Computed values

| crystal | symmetry | experimental value | theory | volume [Å³/atom] |
|---|---|---|---|---|
| gallia (Ga2O3) | No. 115 | Ga2O3 (C2/m): volume 10.44 Å³/atom (273 K, diffraction) | PET-OMat-S (machine-learned potential) | 11.8 |